DFT results

crystal	symmetry	system	method	remark	result	experimental value
CaZrP2	R-3m, #166	-	r²SCAN	-	lattice constant a 3.859 Å; lattice constant c 19.82 Å	-
Ag6Mo2O7F3Cl	P3m1, #156	sulfur-for-oxygen substitution (site 2 of 3), sublattice concentration 1/14	r²SCAN	-	lattice constant a 7.498 Å; lattice constant c 5.966 Å; mean distance from the doped site to its nearest neighbour 2.283 Å; change in volume per atom 2.512 %	-
Mg2Cd2STe3	Pm	-	GGA-PBEsol	-	lattice constant a 7.659 Å; lattice constant b 4.434 Å; lattice constant c 7.709 Å	-
B20 FeSi	-	-	r²SCAN	-	lattice constant a 4.403 Å; density 6.531 g/cm³; mean distance to the nearest neighbour 2.254 Å; mean distance from Si to its 13 nearest neighbours 2.532 Å	a = 4.49 Å (cubic), density = 6.1 g/cm³
Sc3Pd2AlGa3	P-6, #174	-	r²SCAN	doubtful	lattice constant a 7.268 Å; lattice constant c 3.434 Å	-
tungstenite (WS2)	P63/mmc, #194	barium-for-tungsten substitution, sublattice concentration 1/8	r2SCAN+D3(BJ)	-	lattice constant a 3.302 Å; lattice constant c 12.30 Å; mean distance from the doped site to its 6 nearest neighbours 2.728 Å; change in volume per atom 7.687 %	-
RbEuO2	R-3m, #166	-	GGA-PBEsol	-	lattice constant a 3.544 Å; lattice constant c 19.31 Å	a = 3.572, c = 19.53 Å (diffraction)
Ba4MgSn	P4/mmm, #123	-	r²SCAN	-	lattice constant a 4.346 Å; lattice constant c 15.60 Å; density 3.902 g/cm³; mean distance to the nearest neighbour 3.670 Å; mean distance from Sn to its 8 nearest neighbours 3.609 Å	-
hexagonal elpasolite Cs2NaGaF6	-	mercury-for-sodium substitution, sublattice concentration 1/4	r²SCAN	-	lattice constant a 6.255 Å; lattice constant c 31.09 Å; mean distance from the doped site to its 6 nearest neighbours 2.554 Å; change in volume per atom 4.006 %	-
YScIn2N4	P2/m, #10	-	r²SCAN	-	lattice constant a 5.639 Å; lattice constant b 3.343 Å; lattice constant c 5.785 Å	-
Ca2NiAgC	P4/mmm, #123	-	r²SCAN	-	lattice constant a 5.155 Å; lattice constant c 3.592 Å	-
Cu6GaSn	P-6m2, #187	-	r²SCAN	doubtful: the k-mesh, or the interpolation on it, may be too coarse	lattice constant a 5.329 Å; lattice constant c 4.273 Å	-
HfZr6C2N5	Imm2, #44	boron-for-carbon substitution (next to 2 Hf and 4 Zr), sublattice concentration 1/4	r²SCAN	-	lattice constant a 3.273 Å; lattice constant b 4.618 Å; lattice constant c 22.93 Å; mean distance from the doped site to its 6 nearest neighbours 2.321 Å; change in volume per atom 0.800 %	-
delafossite ScCuO2	R-3m, #166	gadolinium-for-scandium substitution, sublattice concentration 1/7	GGA-PBEsol	-	lattice constant a 3.261 Å; lattice constant c 16.98 Å; mean distance from the doped site to its 6 nearest neighbours 2.272 Å; change in volume per atom 3.336 %	-
BaNi2Ge	P63/mmc, #194	-	r²SCAN	-	lattice constant a 4.133 Å; lattice constant c 11.09 Å	-
Ag2ZnAsS4	I-4, #82	silicon-for-arsenic substitution, sublattice concentration 1/4	r²SCAN	-	lattice constant a 5.804 Å; lattice constant c 10.38 Å; mean distance from the doped site to its 4 nearest neighbours 2.146 Å; change in volume per atom -1.713 %	-